Computed values

tetragonal GaVZr in P4/nmm by hybrid DFT (HSE06) → electronic density of states near the Fermi level (within about 0.2 eV) 0.608 states/eV per atom
Rh2O3(II)-type gallium sesquioxide, under uniaxial strain of +1% in the [001] direction by MACE-MPA-0 (machine-learned potential) → E(ε) − E(0) 0.736 meV/atom, axial stress under uniaxial loading (tensile positive) 2.403 GPa
hexagonal aluminium diboride in P6/mmm by DFT-PBEsol → intrinsic resistivity at 300 K 4 μΩ cm
orthorhombic AlFe2Zr2 in Immm by EAM (force field) (remark: without LO-TO splitting) → maximum zone-center phonon frequency (no LO-TO splitting) 356 cm-1
tetragonal BaCsSb in P4/nmm by DFT-PBEsol → calculated VBM–CBM gap 0.9 eV
MgCu2SnTe3Se in Cm by DFT-PBEsol → formation energy -0.3 eV/atom
cubic Cu2LiSi in Fm-3m, under an applied pressure of 10 GPa by DFT-PBEsol → average volume per atom 11 Å³/atom [observed: Cu2LiSi (Fm-3m) at ambient pressure: volume = 12.04 Å³/atom (diffraction)]
InTaO4 in F-43m by DFT (LDA) → average volume per atom 29 Å³/atom [observed: InTaO4 (P2/c): volume = 11.98 Å³/atom (diffraction)]
tetragonal MgK2GeO4 in I-4 by DFT-PBEsol → C13 47.58 GPa, C33 52.88 GPa, C44 33.53 GPa, ν_VRH 0.310, polycrystalline longitudinal sound velocity 5.299 km/s, transverse sound velocity v_t of the polycrystalline aggregate 2.779 km/s
orthorhombic Be4Se3O in Amm2 by AM05 → electron effective mass 0.37 m₀
triclinic Be4Br6ICl in P1 by DFT (LDA) → formation energy -1.3 eV/atom
B3 magnesium monosulfide by vdW-DF3-opt2 → average volume per atom 23 Å³/atom [observed: MgS (Fm-3m): volume = 17.61 Å³/atom (diffraction)]
TlNiF6 in R-3 by DFT (r2SCAN) (remark: without LO-TO splitting) → maximum zone-center phonon frequency (no LO-TO splitting) 532 cm-1
CsIO3 in R3m by DFT-PBEsol → minimum optical phonon frequency ω_min at the Γ point (imaginary modes negative) 78.54 cm-1
C15 TiCo2 in Fd-3m by PET-MAD-S 1.6 (machine-learned potential) → average volume per atom 12 Å³/atom [observed: volume = 12.55 Å³/atom (diffraction)]
Sc2O2S in P-3m1, -4.5% uniaxial strain along [0001], other dimensions held by N12 → calculated E_g (direct) 3.083 eV